Calculated properties

With DFT (PBEsol), we obtain for Ba3Br2Cl4 (Amm2) a V/N of 30.2 Å^3/atom.
With DFT (r2SCAN), we obtain for Ruddlesden–Popper Sr3Ti2O7 (I4/mmm) (biaxially strained by +1.6% in the (001) plane) a V/N of 13.2 Å^3/atom. As measured, unstrained Sr3Ti2O7 (I4/mmm) has a volume of 12.92 Å³/atom (diffraction).
With r²SCAN-L, we obtain for IrAsTe (Pmn2_1) a V/N of 21.0 Å^3/atom.
With hybrid DFT (HSE06), we obtain for Na2YBiTe4 (P2/m) a V/N of 32.3 Å^3/atom.
Calculations on LaNiSi2 (R-3m) with DFT (r2SCAN) yield a V/N of 18.2 Å^3/atom.
With DFT (PBEsol), we obtain for ordered Zn0.25Cd0.75O (Pm-3m) a V/N of 12.2 Å^3/atom.
With SOGGA11, we obtain for CaSnTe2 (P4/mmm) (biaxially strained by -4.5% in the (001) plane) a V/N of 29.0 Å^3/atom.
With DFT (PBEsol), we obtain for PbSnSSe (R3m) (external pressure of 1.5 GPa) a V/N of 25.3 Å^3/atom.
With OFR2, we obtain for CrGeN2 (P6_3/mmc) a V/N of 10.1 Å^3/atom.
Calculations on AgPN2 (I-42d) (external pressure of 4 GPa) with PET-OMAD-S (machine-learned potential) yield a V/N of 10.7 Å^3/atom.
Calculations on KLiZnTe2 (I-4m2) with PBEsol+D3 yield a V/N of 26.8 Å^3/atom.
With mBEEF, we obtain for ordered Ge0.5Si2.5C (Pmm2) a V/N of 14.7 Å^3/atom.
With DFT (LDA), we obtain for TaNi2Si2 (I4/mmm) a V/N of 12.4 Å^3/atom.
Calculations on MgAl2S4 (P-42m) with DFT (r2SCAN) yield a V/N of 21.8 Å^3/atom. In the lab, MgAl2S4 (Pnma) shows a volume of 19.10 Å³/atom (diffraction).
With DFT (r2SCAN), we obtain for L10 VPt (biaxially strained by -2% in the (001) plane) a V/N of 13.6 Å^3/atom. As measured, unstrained VPt (P4/mmm) has a volume of 14.08 Å³/atom (diffraction).
Calculations on TaRhCu2 (I-4m2) with DFT (PBEsol) yield a V/N of 13.4 Å^3/atom.